DFT results

DFT (r2SCAN) run on AsCoCuSb (No. 156) finished: density of states within about 0.2 eV of the Fermi energy = 0.614 states/eV per atom, Fermi velocity averaged over the Fermi surface = 4.745 10⁵ m/s
RPBE run on ordered InP₀.₅As₀.₅ (No. 156) finished: V/N = 29 A^3/atom
PET-OMAD-S (machine-learned potential) run on HgSSeZn (No. 160) finished: frequency of the lowest Γ-point optical mode (negative values denote imaginary frequencies) = 35.59 cm^-1
hybrid DFT (HSE06) run on Sr2RuNbO6 (P4/mmm) finished: maximum local spin moment = 0.854 μ_B
DFT-PBEsol run on GePd₂Pt₂Si₃ (No. 6), at a pressure of 20 GPa finished: density of states within about 0.2 eV of the Fermi energy = 0.221 states/eV per atom
PET-OMat-S (machine-learned potential) run on intermetallic YFe₄Al₈ (No. 139), (001) plane strained biaxially by +0.8% finished: V/N = 15 A^3/atom
HSE03 run on Y₂ScInN₄ (yttrium scandium indium nitride) (No. 160) finished: computed band gap = 1.6 eV
PET-MAD-S 1.6 (machine-learned potential) run on Al₂As₃In₂Sb (No. 6) (remark: without LO-TO splitting) finished: top zone-centre optical mode = 351 cm^-1
PBE+D3(BJ) run on I₂P₂SnZr (No. 6) finished: V/N = 28 A^3/atom
DFT-PBE run on ordered Na₀.₇₅Li₀.₂₅S (No. 164), (0001) plane strained biaxially by +2.4% finished: computed minimum direct band gap = 1.410 eV
DFT-PBE run on Y₂Sc₂InN₅ (yttrium scandium indium nitride) (No. 160), (11-20) plane strained biaxially by -1.5% finished: lattice parameter c = 39.87 Å, ρ = 5.862 g/cm^3, average nearest-neighbor distance = 2.306 Å, minimum distance from Sc to its nearest neighbors = 2.250 Å, distance from scandium to the furthest atom in its first coordination sphere = 2.334 Å, ε⊥ (normal to the (11-20) plane) = 0.871 %
RPBE run on cubic AsB finished: V/N = 14 A^3/atom [lab value: volume 13.63 Å³/atom (diffraction)]
DFT-PBEsol run on Ca₂O₆SiTi (No. 123) (remark: doubtful) finished: orientationally averaged effective hole mass (harmonic average) = 1.058 mₑ
PET-OMAD-S (machine-learned potential) run on Y₂Sc₂GaN₅ (yttrium scandium gallium nitride) (No. 160) finished: polycrystalline shear modulus in the Voigt-Reuss-Hill approximation = 92.85 GPa, Hill Young's modulus EH = 238.7 GPa, elastic modulus C11 = 338.6 GPa, elastic modulus C12 = 129.7 GPa, elastic modulus C13 = 90.17 GPa, elastic modulus C33 = 369.2 GPa
DFT-PBE run on Ba₃SrNb₂O₉ (barium strontium niobium oxide) (No. 164), under biaxial strain of +3% in the (0001) plane, other dimensions fixed (remark: doubtful) finished: orientationally averaged effective hole mass (harmonic average) = 1.890 mₑ, energy difference ΔE with respect to the unstrained lattice = 19.27 meV/atom
rev-vdW-DF2 run on Ge₂HfSi₂Ti (No. 22) finished: density of states within about 0.2 eV of the Fermi energy = 0.349 states/eV per atom